DFT results

HSE06@PBE run on orthorhombic AsO4P [Pnma, #62] finished: computed bandgap = 6.40 eV
r²SCAN run on tetragonal CoFe2Pd2 [I4mm, #107] finished: average volume per atom = 13.2 Å³ per atom
r²SCAN run on orthorhombic C2VW [Pmm2, #25], -3% biaxial strain in the (001) plane finished: maximum first-shell bond length around tungsten = 2.160 angstrom, lattice strain perpendicular to the (001) planes = 2.040 %
PBEsol run on rhombohedral Co3RuSi4 [R3, #146] finished: total magnetic moment per atom = 0.10 μ_B/atom
GFN1-xTB (tight binding) run on PbSe (lead monoselenide), ultrathin sheet, -2% biaxial strain in its plane (remark: without LO-TO splitting) finished: highest optical phonon frequency at Γ = 198 1/cm
WC run on hexagonal NbTe (niobium monotelluride) [P63/mmc, #194] finished: N(E) within ~0.4 eV of EF = 0.703 states/eV per atom
r²SCAN run on rhombohedral CdP2Ru [R3m, #160] finished: mean magnitude of the group velocity on the Fermi surface = 3.744 10⁵ m/s
PBEsol run on trigonal Cd5HgSe5Te [P3m1, #156] finished: average volume per atom = 29.3 Å³ per atom
revPBE run on orthorhombic AgCa2Sn [Amm2, #38], +2.4% biaxial strain in the (100) plane (remark: doubtful: the k-mesh, or the interpolation on it, may be too coarse) finished: N(E) within ~0.2 eV of EF = 0.561 states/eV per atom, mean magnitude of the group velocity on the Fermi surface = 4.227 10⁵ m/s
PBEsol+U run on rhombohedral NiO (nickelous oxide) [R-3m, #166], +2% uniaxial strain along [11-20] finished: largest single-site spin moment (m_max) = 1.651 μB; vs observed: unstrained NiO (rhombohedral, R-3m): ordered moment = 2 μB (for Ni, neutron diffraction)
rVV10 run on simple cubic germanium finished: N(E) within ~0.2 eV of EF = 0.497 states/eV per atom, mean magnitude of the group velocity on the Fermi surface = 13.75 10⁵ m/s, shear modulus (VRH average) = 25.09 GPa, Hill-averaged Young's modulus = 66.57 GPa, elastic constant C11 = 134.9 GPa, elastic constant C12 = 28.50 GPa; vs observed: Ge (Fd-3m): shear modulus = 54.5 GPa (isotropic aggregate from single-crystal elastic data), Young's modulus = 130 GPa
GLLB-SC run on GeSb2Se2Te2, ultrathin sheet finished: direction-averaged hole mass mh (harmonic mean) = 0.521 mₑ
r²SCAN0 run on Hf2TiS6 [C2/m], +2% biaxial strain in the (001) plane finished: computed direct band gap = 2.264 eV
r²SCAN run on tetragonal Ba2O6SnTi [P4/mmm, #123], started as P4/mmm finished: heat of formation = -2.93 eV per atom
SevenNet-0 (machine-learned potential) run on antiperovskite AlCGd3 finished: heat of formation = -0.39 eV per atom
PET-MAD-S 1.6 (machine-learned potential) run on tetragonal GeSi14Sn [P-42m, #111] finished: heat of formation = 0.04 eV per atom
PBE run on GaTe, sheet, +1% biaxial strain in its plane finished: direction-averaged hole mass mh (harmonic mean) = 0.326 mₑ
PBEsol run on rhombohedral Ge3Si2 [R-3m, #166], +2.4% biaxial strain in the (0001) plane, other dimensions held finished: average distance from each atom to its closest neighbor = 2.428 angstrom, shortest bond length from Si to its first coordination sphere = 2.412 angstrom, maximum first-shell bond length around silicon = 2.453 angstrom
r²SCAN run on FeZrVO6 [C2/m] finished: largest single-site spin moment (m_max) = 4.080 μB
PET-MAD-S 1.6 (machine-learned potential) run on monoclinic InN2Sc [C2/m, #12], +1% biaxial strain in the (001) plane finished: ΔE vs. the undeformed cell = 2.644 meV per atom, mean in-plane normal stress in the tension-positive convention = 3.497 GPa
r²SCAN+rVV10 run on Sb2SeTe2 [R3m], +0.8% biaxial strain in the (0001) plane finished: computed direct band gap = 0.211 eV; vs observed: unstrained Sb2SeTe2 (alloy, R-3m): band gap = 0.38 eV (4.2 K, infrared transmission)
LDA run on Pb2HfTiO6 [R3m] (remark: doubtful: it includes the strain energy of another functional's geometry) finished: heat of formation = -2.74 eV per atom
AM05 run on monoclinic GeN4Sn2 [P21/m, #11], +1.8% shear strain between [100] and [010] finished: computed bandgap = 0.63 eV
HSE06@PBE run on cubic perovskite calcium hafnium oxide, at 3 GPa finished: computed direct band gap = 5.947 eV
PBE run on t-lanthanum orthoniobate, +0.5% biaxial strain in the (001) plane finished: a-axis length = 5.459 angstrom, cell parameter along the c axis = 11.69 angstrom, mass density = 5.641 g cm⁻³, average distance from each atom to its closest neighbor = 1.985 angstrom, shortest bond length from Nb to its first coordination sphere = 1.877 angstrom, maximum first-shell bond length around niobium = 1.877 angstrom; vs observed: unstrained LaNbO4 (monoclinic, C2/c): density = 5.906 g/cm³ (powder, X-ray density, XRD unit cell)
PBEsol run on trigonal C3Si2Sn [P3m1, #156] finished: computed direct band gap = 2.395 eV
GFN1-xTB (tight binding) run on rhombohedral Ga3In2N5 [R3m, #160] finished: lowest optical-branch frequency at the BZ center (negative for an imaginary mode) = 48.47 1/cm
GFN1-xTB (tight binding) run on monoclinic As3AuB3 [Pm, #6] (remark: without LO-TO splitting) finished: highest optical phonon frequency at Γ = 1051 1/cm
PBE run on rhombohedral GaN4Sc2Y [R3m, #160] finished: lowest optical-branch frequency at the BZ center (negative for an imaginary mode) = 81.91 1/cm, average ε∞ = 10.14, direction-averaged n(0) = 3.185
WC run on dinickel orthosilicate spinel, spins ferromagnetic finished: total magnetic moment per atom = 0.57 μ_B/atom
PET-OMat-S (machine-learned potential) run on monoclinic Al3Pt [C2/m, #12] finished: heat of formation = -0.50 eV per atom
PBEsol run on trigonal C3Hf3Mo2N3W [P31m, #157], +2% biaxial strain in the (0001) plane finished: N(E) within ~0.4 eV of EF = 0.378 states/eV per atom, ΔE vs. the undeformed cell = 18.12 meV per atom, mean in-plane normal stress in the tension-positive convention = 12.96 GPa